Calculated properties

compound & symmetry & system & functional & computed electronic band gap [eV] & lab value \\
\hline
ScLuS$_3$ & R-3c & - & PBEsol & 1.6 & - \\
cubic strontium titanium trioxide & - & uniaxial strain ∥ [001]: -3% & GW (G0W0 from LDA) & 3.4 & unstrained SrTiO3 (perovskite, Pm-3m): band gap 3.25 eV (ellipsometry) \\
HfPI & P3m1 & - & HSE06 & 2.2 & - \\
diamond cubic elemental silicon & Fd-3m & - & PBEsol & 0.5 & band gap 1.1 eV (crystalline) \\
Au$_8$S & Immm & - & PBEsol & 0.0 & - \\
PdCuTi$_4$ & P4/mmm & - & vdW-DF & 0.0 & - \\
GaAl$_2$PAs$_2$ & Cm & - & PBE+D3 & 1.5 & - \\
ZnSnPAs & Pmm2 & +0.5% uniaxial strain along [010] & PBE & 0.0 & - \\